Calculated properties

compound  symmetry  method  result  observed
AgInTe2  I-42d  r2SCAN+rVV10  density 5.93 g/cm³; energy above competing phases -20 meV/atom; cohesive energy 3.03 eV/atom  density = 6.12 g/cm³ (chalcopyrite, X-ray), cohesive energy = 2.68 eV per atom (heat of atomization)
Be2NF  R-3m  r2SCAN meta-GGA  calculated band gap 5.7 eV  -
orthorhombic yttrium scandium sulfide YScS3  No. 62  DFT (PBE)  formation energy -2.0 eV/atom  -
orthorhombic Ti-Nb-Mo compound TiNbMo  No. 31  r2SCAN meta-GGA  net magnetic moment 0.0 μB/atom  -
cubic ordered Cd0.25Zn0.75Te  No. 215  HSE06 hybrid DFT  net magnetic moment 0.0 μB/atom  -
TmScTeS2  Pmmn  r2SCAN meta-GGA  density 4.99 g/cm³  -
rhombohedral Li5Mg3MoO8F  No. 146  r2SCAN meta-GGA  net magnetic moment 0.0 μB/atom  -
K2SnBr6  P1  DFT (PBEsol)  volume 38 Å³/atom  -
trigonal GaSi2Te  No. 164  DFT (PBE)  volume 27 Å³/atom  -
tetragonal sodium copper oxide NaCuO  No. 139  r2SCAN meta-GGA  volume 15 Å³/atom  volume = 15.27 Å³/atom (diffraction)
FeReO5  C2/c  r2SCAN+U  formation energy -1.7 eV/atom  -
ThCr2Si2-type TlCo2Se2  I4/mmm  r2SCAN meta-GGA  density 7.64 g/cm³; energy above competing phases 47 meV/atom; cohesive energy 3.59 eV/atom; states at Fermi level 0.47 per eV per atom  -
LiYbAs  P-62m  r2SCAN meta-GGA  volume 20 Å³/atom  -
tetragonal potassium cobalt hydride K2CoH5  No. 107  r2SCAN meta-GGA  volume 15 Å³/atom  -
orthorhombic scandium nickel boride ScNiB4  No. 65  PBEsol, at 300 K with vibrations  volume at 300 K with vibrations by PBEsol 8.70 Å³ per atom  ScNiB4 (Pbam): volume = 8.84 Å³/atom (diffraction)
tetragonal cadmium indium aluminum telluride CdInAlTe4  No. 82  r2SCAN meta-GGA  density 5.26 g/cm³; energy above competing phases -2 meV/atom; cohesive energy 2.86 eV/atom  -
tetragonal Au-In compound Au4In  No. 87  DFT (PBE)  density 16.01 g/cm³; cohesive energy 2.99 eV/atom; states at Fermi level 0.30 per eV per atom  -
Pa3HfS4  Pm-3m  r2SCAN meta-GGA  formation energy -1.6 eV/atom  -
monoclinic LaCrSbO6  No. 13  r2SCAN+U  density 5.65 g/cm³; energy above competing phases 7 meV/atom  -
Hf2N2Te  P63/mmc  HSE06 hybrid DFT  calculated band gap 0.0 eV  -
hexagonal Zr-Cu-Sn compound Zr5CuSn3  No. 193  r2SCAN meta-GGA  net magnetic moment 0.0 μB/atom  -
cubic Sr-Ir compound SrIr2  No. 227  r2SCAN meta-GGA  formation energy -0.3 eV/atom  -
βII-Li3VO4  -  r2SCAN meta-GGA  calculated least direct gap 4.52 eV  optical gap = 3.87 eV (single crystal, UV-visible transmission edge)
rhombohedral lithium platinum zinc germanide Li4PtZnGe2  No. 160  r2SCAN meta-GGA  density 6.47 g/cm³; cohesive energy 3.16 eV/atom; states at Fermi level 0.24 per eV per atom  -
TlMn3AlO8  R3m  r2SCAN+rVV10  calculated band gap 2.0 eV  -
Na2ZnS2  Ibam  HSEsol  calculated band gap 3.5 eV  -
rhombohedral cesium magnesium manganese chloride Cs3MgMn2Cl9  No. 160  r2SCAN+U+rVV10  largest atomic moment 4.47 μB; magnetisation 0.00 T; lead of parallel spins over the best other order -12 meV per magnetic atom  -
orthorhombic Ti-Sn compound Ti5Sn  No. 65  r2SCAN meta-GGA  net magnetic moment 0.7 μB/atom  -
ThRuTe  F-43m  r2SCAN meta-GGA  volume 25 Å³/atom  -
hexagonal rubidium telluride RbTe  No. 189  r2SCAN+rVV10  volume 47 Å³/atom  -
ReIrGa2Al2  F222  r2SCAN with spin-orbit coupling  valley splitting of the valence edge in r2SCAN 0.000 meV  -
monoclinic lithium iron chromium oxide Li2FeCrO4  No. 12  r2SCAN+U  density 4.32 g/cm³; energy above competing phases 12 meV/atom  -